beta-NiC2O4: theory against experiment

Formation energy
- experiment: -855.1 kJ/mol, or -1.266 eV/atom (formation enthalpy, powder)
- calculated, r²SCAN+rVV10: -1.247 eV/atom
- calculated, PBEsol: -1.057 eV/atom
- calculated, HSE06: -1.291 eV/atom
- calculated, r²SCAN+U: -1.302 eV/atom